* AgZn2AlSe4 (space group I-42m): DFT-r2SCAN magnetization M 0.00 Bohr magnetons per atom
* ordered SnSe0.5S0.5 (space group Pmc2_1): DFT-HSE06 calculated band gap Eg 0.89 eV
* Zr6CoAl2 (space group P-62m): DFT-PBEsol volume per atom 19.5 Å³/atom
* C2H7B7P2ICl (space group P21/c), (100) surface: DFT-r2SCAN surface formation energy 0.03 J/m^2
* ZrPdPb (space group P6_3/mmc), (10-12) surface plane: DFT-r2SCAN workfunction 3.91 eV
* Er2Os3Ir (space group P6_3/mmc): PBEsol+DMFT at 600 K with a fixed double counting (remark: 4f levels left out) smaller of the magnetic-ion shares of the valence and conduction band edge states in DMFT, taken as 0 when no gap exists or a wide band sets it 0.00 %
* TlAsO2 (space group Cc): DFT-HSE06 calculated lowest direct bandgap 3.75 eV
* TeSe3O9 (space group Cc): DFT-HSE06 calculated band gap Eg 3.66 eV
* benitoite-type barium zirconium trisilicate, (10-11) surface plane: DFT-r2SCAN surface formation energy 1.50 J/m^2
* Ag3PO4 (space group P-3m1), permittivity: HSE06: an optimally tuned hybrid (PBE-based, from HSE06's permittivity) optimally tuned short-range exact-exchange fraction 37.0 %, Wannier function spread (tuning orbital) 1.03 Å²
* Cu2InAlSe3S (space group P1): DFT-HSE06 calculated lowest direct bandgap 1.59 eV, calculated band-gap energy (incl. SOC) 1.55 eV
* KCo2Se3 (space group Cmcm): DFT-r2SCAN shear elastic modulus 10 GPa, Young's modulus E 26 GPa
* ThWB4 (space group Cmmm), (131) surface plane: DFT-r2SCAN surface formation energy 2.27 J/m^2
* ZnBeSi2N4 (space group I-4): DFT-r2SCAN D_calc 4.18 g/cc, energy relative to competing phases 51 meV atom⁻¹, cohesive energy Ec 5.35 eV/atom
* humboldtine (FeC2O4·2H2O): DFT-HSE06 calculated lowest direct bandgap 2.76 eV
* YCr2B6 (space group Immm): DFT-r2SCAN maximum local magnetic moment 0.96 μB, saturation magnetization 0.00 T, magnitude of the spin polarisation of the Fermi-level density of states 0.00 %, min(E_non-FM) − EFM -19 meV per magnetic atom
* Sc5Ge3 (space group P6_3/mcm): DFT-r2SCAN bulk modulus K 91 GPa
* Li4CdO3 (space group Imm2), (101) surface plane: DFT-r2SCAN (remark: may be polar) surface formation energy 0.76 J/m^2
* ZrAl4C4 (space group P-3m1): DFT-r2SCAN bulk modulus K 185 GPa
* Rb4HgS3 (space group Cc): DFT-r2SCAN electronic dielectric permittivity εel (r2SCAN meta-GGA) 3.43
* Sr3Zr2O7 (space group Ccce): DD-r²SCANH with spin-orbit coupling lowest direct band-to-band transition energy minus band gap in DD-r2SCANH 0.04 eV
* La12Ni6Te (space group Im-3): DFT-r2SCAN volume per atom 28.6 Å³/atom
* ThOs4B4 (space group P42/n): DFT-r2SCAN calculated band gap Eg 0.00 eV
* TmMn6InSn5 (space group P-6m2): DFT-r2SCAN volume per atom 19.3 Å³/atom
* La2Ti3O8I2 (space group Pbcn): r²SCAN+rVV10 calculated band gap Eg 2.13 eV
* HgAsP (space group I212121): DFT-r2SCAN magnetization M 0.00 Bohr magnetons per atom
* B2 YRh (space group Pm-3m): DFT-r2SCAN ΔEf -0.88 eV/atom [measured: formation enthalpy = -152.2 kJ/mol, or -0.7887 eV/atom (powder, direct synthesis calorimetry at 1473 K)]
* ScHf4NbSi4 (space group P4/m), (310) surface plane: DFT-r2SCAN surface formation energy 2.12 J/m^2
* LaZnSn (space group P6_3/mmc), (10-14) surface plane: DFT-r2SCAN workfunction 3.69 eV
* reidite (zirconium(IV) silicate): the RPA on formation and cohesion (on r²SCAN's orbitals) (remark: from hcp Zr) RPA energy of formation ΔEf -3.35 eV/atom [measured: ZrSiO4 (phase not stated): formation enthalpy = -2033.4 kJ/mol (298 K)]
* ordered In0.25Al0.75Sb (space group P-43m): G0W0 from r²SCAN (with r²SCAN's spin-orbit coupling added) calculated min. direct gap (G0W0, incl. SOC) 1.48 eV, calculated energy difference between the lowest direct and fundamental quasiparticle gaps (G₀W₀ including spin–orbit coupling) 0.02 eV
* YAgTe2 (space group P-42_1m): DFT-r2SCAN D_calc 6.27 g/cc, energy relative to competing phases 5 meV atom⁻¹, cohesive energy Ec 3.98 eV/atom [measured: density = 6.45 g/cm³ (tetragonal, AgGdTe2 type, X-ray)]